Computed values

NbO4Rb3 (I-42m), +4.5% isotropic strain within the (100) plane | DD-r²SCANH | computed smallest direct gap 6.665 eV
In2Ga2SSe3 (Pm), -3.6% biaxial strain in the (001) plane | r²SCAN+D3(BJ) | computed smallest direct gap 1.766 eV
H8N2Pb4S2 (C2/c) | evGW0@PBEsol | computed smallest direct gap 2.748 eV
wurtzite-derived BeN2Si, -1.5% biaxial strain in (010), no Poisson relaxation | r2SCAN | computed smallest direct gap 5.976 eV
AgAl2LiSe8Sn2 (Imm2), +1% [001] uniaxial strain | HSE12s | computed smallest direct gap 0.897 eV | median energy of the optical transitions 5.353 eV
AgS2Sb (Pnma), at 3 GPa | M08-HX | computed smallest direct gap 4.624 eV | median energy of the optical transitions 7.198 eV [measured: AgS2Sb (miargyrite, monoclinic, Cc) at ambient pressure: band gap 1.72 eV (powder, diffuse reflectance spectroscopy)]
urea (CH4N2O) (P-42_1m), at 2 GPa | TASK | computed smallest direct gap 7.149 eV [measured: CH4N2O (P-421m) at ambient pressure: optical gap 6.18 eV (optical data)]
Ge3PO4F3 (P1) | GW (G0W0 from HSE06) | computed smallest direct gap 7.240 eV